First-principles data

HSE06 hybrid DFT gives cubic MnCoNiTl (#216) a mean atomic volume of 14.9 Å³/atom.
r2SCAN+D3(BJ) predicts that 1T-HfS2 ((0001) plane strained biaxially by -0.75%) has a mean atomic volume of 21.9 Å³/atom.
When ScAuSn (F-43m) is measured, the volume is 22.04 Å³/atom (diffraction). PET-MAD-S 1.6 (machine-learned potential) predicts that hexagonal ScAuSn (#186) has a mean atomic volume of 21.4 Å³/atom.
BLYP predicts that Sc3Ni2Zn (P4/mmm) (+2.4% biaxial strain in the (100) plane) has a mean atomic volume of 17.5 Å³/atom.
Measurements on TiSb2 (I4/mcm) find a volume of 21.51 Å³/atom (293 K, diffraction). vdW-DF-cx predicts that tetragonal TiSb2 (#129) has a mean atomic volume of 22.2 Å³/atom.
Experiment gives VRu (Pm-3m) a volume of 13.50 Å³/atom (diffraction). PET-OMAD-S (machine-learned potential) gives VRu (P4/nmm) a mean atomic volume of 13.1 Å³/atom.
HSE06 hybrid DFT gives orthorhombic BaCaAg4Sn4 (#65) a mean atomic volume of 26.1 Å³/atom.
r2SCAN meta-GGA gives orthorhombic TiTaRuAl (#47) a mean atomic volume of 15.5 Å³/atom.
rMS-RPBEl predicts that trigonal In2Ga2PAs3 (#156) (under 6 GPa pressure) has a mean atomic volume of 23.5 Å³/atom.
LAK gives rhombohedral Na2PbHgCl6 (#146) a mean atomic volume of 26.9 Å³/atom.
AM05 gives rhombohedral Sn2SSe (#166) a mean atomic volume of 25.7 Å³/atom.
HSE06 hybrid DFT gives trigonal Ti2CN (#156) a mean atomic volume of 9.6 Å³/atom.
vdW-DF2 predicts that cubic MgTl2ZnF6 (#225) has a mean atomic volume of 15.0 Å³/atom.
Experiment gives unstrained V3Sn (Pm-3n) a volume of 15.23 Å³/atom (diffraction). PET-MAD-S 1.6 (machine-learned potential) gives A15 V3Sn (-1.5% uniaxial deformation along [110]) a mean atomic volume of 14.9 Å³/atom.
HSE06 hybrid DFT gives monoclinic Ba2LaBiO6 (#12) (-3% uniaxial deformation along [010]) a mean atomic volume of 16.6 Å³/atom.
DFT-LDA predicts that Ga6P2As3Sb (P-4m2) (+3% biaxial strain in the (001) plane) has a mean atomic volume of 22.9 Å³/atom.